Computed values

Cr4VSe8 (space group P-3m1) by GGA-PBEsol → mean atomic volume 18.8 Å³/atom
Be2Zn2STe3 (space group R3m), +3.38% shear strain between [11-20] and [0001] by r2SCAN+D3(BJ) → strain energy 2.497 meV per atom, shear stress 1.036 GPa
InGaSb2 (space group P3m1) by vdW-DF2 → mean atomic volume 36.6 Å³/atom
KPtF3 (space group Pm-3m) by r²SCAN → ρ 5.999 g/cc, mean nearest-neighbour distance 2.339 angstrom, unit cell dimension a 4.320 angstrom, average of the 6 shortest interatomic distances from the Pt site 2.160 angstrom
Ga2In2B2AsSb5 (space group Pmm2), at 4.5 GPa by MS-PBEl (remark: doubtful: the gap is so narrow that the bands may be crossed or inverted) → computed smallest valence-to-conduction band gap at the same k-point 0.050 eV
CoAg (space group R-3m), -0.8% biaxial strain in the (0001) plane by GGA-PBEsol → unit cell dimension a 2.650 angstrom, length of lattice vector c 13.40 angstrom, ρ 10.20 g/cc, mean nearest-neighbour distance 2.650 angstrom, minimum first-shell coordination distance d_min of Co 2.650 angstrom, longest Co–X distance (X = first-shell neighbor) 2.706 angstrom
PtCuO2 (space group P2/m) by vdW-DF2 (remark: doubtful: the gap is so narrow that the bands may be crossed or inverted) → computed smallest valence-to-conduction band gap at the same k-point 0.369 eV
KHgSe (space group C2/m) by GGA-PBEsol → ρ 5.843 g/cc, mean nearest-neighbour distance 2.926 angstrom, unit cell dimension a 11.27 angstrom, b 4.445 angstrom, length of lattice vector c 7.362 angstrom, conventional-cell β 100.7 degrees
In2O3 (space group P6_3mc), external pressure of 12 GPa by HSE → computed smallest valence-to-conduction band gap at the same k-point 0.525 eV; vs experiment: In2O3 (cubic bixbyite, Ia-3) at ambient pressure: band gap = 2.7 eV (single crystal, photoemission)
hexagonal YSi2, shear strain of +1.12% between the [1-100] and [11-20] directions by LDA → DOS near E_F (about ±0.2 eV) 0.582 states/eV per atom, average v_F 6.881 10⁵ m/s
Ti7In4 (space group R-3m), +1% uniaxial strain along [0001] by r²SCAN → DOS near E_F (about ±0.4 eV) 0.798 states/eV per atom, spin polarization near E_F -13.97 %
Sn2C9Si5 (space group R3m) by PET-OMat-S (machine-learned potential) → heat of formation 0.79 eV/atom
Rb2ScRuO6 (space group Fm-3m), at the lattice parameters of K2ScRuO6 by GGA-PBEsol → ν_VRH 0.263, longitudinal sound velocity v_l (polycrystalline) 7.256 km/s, transverse sound velocity v_t of the polycrystalline aggregate 4.115 km/s, θ_D^el 588.1 K
Pd4Ag (space group R-3m), -1% [11-20] uniaxial strain by GGA-PBEsol → mean atomic volume 14.8 Å³/atom
Sc5HfN5 (space group C2/m) by r²SCAN → DOS near E_F (about ±0.4 eV) 0.279 states/eV per atom
In4Al3Sb7 (space group R3m), R3m atomic arrangement with 14% mixed pairs by GGA-PBEsol → mean atomic volume 32.3 Å³/atom